DFT results

Formula; Symmetry; System; Functional; Remark; Calculated band gap [eV]; experimental value
NiAs-type CrTe; P63/mmc; +1% uniaxial strain along [11-20]; DFT-HSE06; -; 0.00; unstrained CrTe (B8_1 (NiAs type), P63/mmc): band gap = 0 eV (metallic, no gap)
Rb₂SBr₃I₃; R3m, no. 160; sheared by +4.5% between the [0001] and [11̄00] axes; PBE0@PBE; -; 2.13; -
ordered Cd₀.₂₅Zn₀.₇₅F₂; C2/m, no. 12; -; GLLB-SC; -; 6.26; -
MnFe₂Co₂Ni₇; Pmmm, no. 47; -1% (001) biaxial strain; DFT-PBE; -; 0.00; -
Sn₅SiGe₆; P31m, no. 157; sheared by +4.5% between the [11̄00] and [112̄0] axes; DFT-HSE06; doubtful: the step to a band edge, which was taken from another method's bands, may not hold here; 0.00; -
Pb₂TiVS₆; Pmm2, no. 25; -0.8% (001) biaxial strain; DFT (LDA); -; 0.00; -
Ga2AlN3; P63mc; +3.38% shear strain between [0001] and [11-20]; GW (G0W0@PBE); -; 3.77; Ga2AlN3 (alloy, P63mc): band gap = 4.09 eV (film, photoluminescence peak)
Li2CdSnS4; Pmn21; -; HSE06@PBE; -; 3.00; band gap = 3.26 eV (orthorhombic)
MnP; Pnma; -; DFT-PBE; -; 0.00; band gap = 0 eV (a metal, no gap)
HfSnGe₂O₈; I4̄, no. 82; under uniaxial strain of -0.8% in the [001] direction; HSE06@PBE; -; 4.25; -
ordered HfS₁.₅Se₀.₅; P3m1, no. 156; -; r2SCAN+rVV10; -; 0.79; -
B4 MgO; -; -; HSE06@PBE; -; 5.07; MgO (Fm-3m): band gap = 7.8 eV (direct)
Li₂HfMoO₆; R3̄, no. 148; -; mBJ; -; 2.99; -
YSc₂Al₃N₆; C2/m, no. 12; +2% (001) biaxial strain; PBE0; -; 2.84; -
defect chalcopyrite ZnGa₂Se₄; I4̄, no. 82; sheared by +0.75% between the [110] and [001] axes; SCAN; -; 1.94; unstrained ZnGa2Se4 (defect chalcopyrite, I-4): band gap = 2.2 eV (298 K, approximate)
MoSeTe; P-6m2; -; PBE0; -; 1.55; -
ordered LiTa₀.₅Nb₀.₅O₃; R3, no. 146; -; PBE0@PBE; -; 6.15; -
TiBr₂; -; 2D sheet; DFT-PBEsol; -; 0.29; -
In₂AlN₂Sb; I4̄m2, no. 119; -; DFT-HSE06; -; 0.00; -
Sb₂Te₃; R3̄m, no. 166; under 1.5 GPa pressure; PBE0; -; 0.00; Sb2Te3 (R-3m) at ambient pressure: band gap = 0.3 eV (300 K)
PdCuNiSn; Pmn2₁, no. 31; -; DFT-PBEsol; -; 0.00; -
hexagonal WN; P6̄m2, no. 187; under uniaxial strain of -1.5% in the [112̄0] direction; DFT-PBE; -; 0.00; -
ordered Sn₀.₅Ge₀.₂₅Si₀.₂₅; Pm, no. 6; sheared by +3.6% between the [010] and [100] axes; revPBE; -; 0.00; -
MgZn₅O₆; R3, no. 146; +3% (101̄0) biaxial strain, out-of-plane dimension fixed; PBEsol+D3(BJ); -; 1.04; -
Mg2SnGeO6; R3; -; DFT-HSE06; -; 4.70; -
ordered In₀.₅Al₀.₅Sb₀.₂₅P₀.₂₅As₀.₅; P1, no. 1; -; HSE06@PBE; -; 0.82; -
ordered Sn₀.₅Si₀.₅C; P4̄m2, no. 115; -; GW (G0W0@LDA); -; 1.88; -
monoclinic Nb₆C₅; C2/m, no. 12; -; AM05; -; 0.00; Nb6C5 (phase not stated): band gap = 0 eV (a metal, no gap)
PbCdS2; Cm; at 1.5 GPa; r2SCAN+rVV10; -; 0.00; -
Pb₄Sb₂S₅Te₂; R3̄m, no. 166; -; DFT-r2SCAN; -; 0.47; -
SnSi₆C₇; R3m, no. 160; -; DFT-PBE; -; 0.49; -
ordered Hf₀.₅Ti₀.₅O₂; P2₁/c, no. 14; sheared by +2.25% between the [001] and [010] axes; GLLB-SC; -; 4.18; Hf0.5Ti0.5O2 (orthorhombic, Pbcn): optical gap = 3.42 eV (film, as deposited, indirect allowed transition, XPS Hf:Ti 0.48:0.52, optical absorption)